First-principles data

Compound	Symmetry	System	Functional	Remark	Result	expt.
rhombohedral PtNi	R-3m	-	optB86b-vdW	-	DOS within ~0.2 eV of EF 1.504 states/eV per atom; average Fermi velocity 3.239 10⁵ m/s; spin polarisation near the Fermi level -63.50 %; highest spin magnetic moment among all atomic sites 0.751 μB	Ni0.5Pt0.5 (alloy, Fm-3m): ordered moment 0.28 μB (for Ni, magnetic diffuse neutron scattering)
orthorhombic V3C2N	Immm	-	HISS	-	elastic-constant Debye temperature TD 1013 K	-
CaCrMnP2	I-4m2	-3% biaxial strain in the (100) plane	vdW-DF2	-	DOS within ~0.2 eV of EF 0.489 states/eV per atom; spin polarisation near the Fermi level 7.88 %; highest spin magnetic moment among all atomic sites 1.662 μB	-
tetragonal Cs2SrMgBi2	P-4m2	-	r²SCAN	-	CBM effective mass 0.14 mₑ	-
orthorhombic Y2PdGa	Amm2	-	OFR2	-	calculated band gap 0.00 eV	-
hexagonal gallia (Ga2O3)	P6_3/mmc	-	HSEsol	-	calculated band gap 3.85 eV	Ga2O3 (C2/m): band gap 4.9 eV (bulk)
Cs2TaSBr5	I4mm	-	GGA-PBEsol	-	atomic volume 33.3 Å³ per atom	-
rhombohedral ScCa2BiO6	R3	-	r²SCAN	-	ρ 5.401 g/cm³; mean nearest-neighbor separation 2.122 Å; cell parameter a 5.665 Å; lattice parameter c 14.27 Å; ⟨dNN⟩ (Ca site, 3-fold coordination) 2.329 Å	-
orthorhombic Ru2CuAl3	Cmmm	-	GGA-PBEsol	-	elastic-constant Debye temperature TD 528.4 K	-
Sn2Si3Ge3	Pm	+2% uniaxial strain along [001]	BEEF-vdW	-	ΔE vs. the undeformed cell 3.327 meV per atom; uniaxial stress (tension positive) 2.156 GPa	-
rhombohedral Mo2CrMn3	R-3m	-0.5% biaxial strain in the (0001) plane	HSE	-	atomic volume 12.0 Å³ per atom	-
monoclinic ordered CsHgBrI1.5Cl0.5	Pm	-	r²SCAN	doubtful	hole effective mass mh* harmonically averaged over directions 1.974 mₑ	-
rhombohedral BaPdNiSi	R3m	on the lattice of BaPdNiGa	GGA-PBEsol	-	ρph(300 K) in the ab plane 14.22 μΩ-cm; e-ph resistivity at room temperature (I ∥ c) 170.4 μΩ-cm; electron-phonon coupling strength λ 0.458; electron mean free path (EMFP) at room temperature 5.604 nm	-
tetragonal ordered YHg0.75Zn0.25	P4/mmm	at 8 GPa	GGA-PBEsol	without LO-TO splitting	maximum zone-center phonon frequency (no LO-TO splitting) 176 1/cm	-
orthorhombic Mn2Co3Al	Cmmm	+1.5% biaxial strain in the (100) plane	GGA-PBEsol	without LO-TO splitting	maximum zone-center phonon frequency (no LO-TO splitting) 384 1/cm	-
orthorhombic WAu5	Cmmm	-	r²SCAN	-	frequency of the lowest Γ-point optical mode (negative values denote imaginary frequencies) 53.11 1/cm	-